According to MACE-MPA-0 (machine-learned potential), SrIrRhB2 (space group I-4m2, No. 119) has an elastic constant C44 of 18.92 GPa, a ν_H of 0.288, a longitudinal wave velocity of the polycrystalline aggregate of 4.443 km/s, a polycrystalline shear wave velocity of 2.426 km/s and a Debye temperature (elastic) of 315.6 K.

At the PBEsol level, Sr6S5Se (space group C2/m, No. 12) shows a compression modulus of 52 GPa.

According to r2SCAN+D3(BJ)-ATM, Ga2Al2B3Sb7 (space group I-4m2, No. 119) has a formation energy of 0.2 eV per atom.

At the r2SCAN level, MgCdGe2P4 (space group I-4, No. 82) (remark: doubtful: two programs disagree under PBEsol) shows a m_e* of 0.39 m_e.

According to PBEsol, Ga2SiS (space group I-42d, No. 122) (under uniaxial strain of +1% in the [100] direction) has an elastic strain energy of 0.422 meV atom⁻¹ and an applied uniaxial stress (σ > 0 for tension) of 0.642 GPa.

According to HISS+SOC, rhombohedral diantimony tritelluride (space group R-3m, No. 166) ([1-100], [11-20] shear strain component = +2.4%) (remark: doubtful: the gap is so narrow that the bands may be crossed or inverted) has a calculated band gap of 0.0 eV. In experiments on unstrained Sb2Te3 (rhombohedral tetradymite-type, R-3m), the band gap is 0.26 eV (4.2 K, tunnelling spectroscopy).

At the DD-r2SCANH level, InGaZnO4 (space group R3m) (at 10 GPa) shows a calculated band gap of 4.4 eV. In the lab, InGaZnO4 (R-3m) at ambient pressure shows a band gap of 3.5 eV (single crystal).

According to r2SCAN, MgLaCu2 (space group Fm-3m, No. 225) has a lowest zone-center optical phonon frequency (negative if imaginary) of 43.87 1/cm.

According to HSE06, rhombohedral tetraaluminium tricarbide (under uniaxial strain of +2.4% in the [11-20] direction) has a calculated E_g (direct) of 2.863 eV.

At the PET-OMat-S (machine-learned potential) level, Ge3C (space group P-4m2) shows a V/N of 17 Å³/atom.

According to r2SCAN, NaBa4CuC2O10 (space group I-42m, No. 121) (6 GPa) has a relative volume change of -6.420 %.

At the r2SCAN level, Sr3In2As4 (space group C2/m, No. 12) shows a formation energy of -1.0 eV per atom.

According to TM, ZnMnSn (space group P4/nmm) (remark: not the ground state) has a near-Fermi-level density of states (DOS, window half-width ≈ 0.2 eV) of 0.640 states/eV per atom, a near-E_F spin polarization of -26.48 % and a largest local spin magnetic moment μ_spin of 3.236 μB.

According to LDA, Ta3Ti2CN4 (space group P3m1, No. 156) has a magnetization M of 0.0 μB/atom.

At the r2SCAN level, WMoPt2 (space group P4/mmm, No. 123) shows a ρλ perpendicular to the c-axis of 11.27 10⁻¹⁶ Ω m², a c-axis resistivity–mean free path product of 9.703 10⁻¹⁶ Ω m² and a relative total energy (Pmm2 phase taken as zero) of 72.17 meV atom⁻¹.

According to MACE-MPA-0 (machine-learned potential), LuTiGa (space group P4/nmm, No. 129) (remark: doubtful: it relaxed to a cell whose proportions differ from the given one's by over 8%) has an elastic constant C44 of 41.54 GPa, a ν_H of 0.287, a longitudinal wave velocity of the polycrystalline aggregate of 4.203 km/s, a polycrystalline shear wave velocity of 2.296 km/s and a Debye temperature (elastic) of 277.8 K.